Computed values

crystal & space group & experiment & theory & average volume per atom [Å³ per atom] \\
\hline
rhombohedral samarium aluminate & - & SmAlO3 (Pnma): volume = 10.46 Å³/atom (diffraction) & r²SCAN & 10.4 \\
IrPtSi$_{3}$ & Pnma, No. 62 & - & r²SCAN & 15.4 \\
Ir$_{4}$OsRh$_{6}$ & C2/m, No. 12 & - & r²SCAN & 13.9 \\
ordered Na$_{0.2}$Li$_{0.8}$ & I4/mmm, No. 139 & - & LDA & 21.8 \\
AgCa$_{3}$Ni$_{8}$ & R3m, No. 160 & - & r²SCAN & 14.4 \\
OsRh$_{3}$ & P4/mmm, No. 123 & - & PBE & 14.1 \\
CaLa2PtGe2 & Pnma & - & r²SCAN & 26.5 \\
B2SeS & R-3m & - & r2SCAN+D4 & 15.0 \\
CaCs$_{2}$F$_{4}$ & I4/mmm, No. 139 & - & r2SCAN+rVV10 & 20.9 \\
Fe2AlSi3 & P4/nmm & - & r²SCAN & 12.8 \\
delafossite silver aluminate & R$\bar{3}$m, No. 166 & AgAlO2 (P63/mmc): volume = 11.09 Å³/atom (diffraction) & r²SCAN & 11.0 \\
tuite (tricalcium phosphate) & - & volume = 11.42 Å³/atom (diffraction) & r²SCAN & 11.4 \\
SrCa3O4 & I4/mmm & - & r²SCAN & 14.7 \\
BiGeRh$_{2}$ & P2$_{1}$/c, No. 14 & - & r²SCAN & 17.9 \\
half-Heusler yttrium platinum antimonide & - & volume = 23.05 Å³/atom (diffraction) & r²SCAN & 23.8 \\
Ag$_{2}$Br$_{4}$Mg & Fd$\bar{3}$m, No. 227 & - & PBEsol & 26.6 \\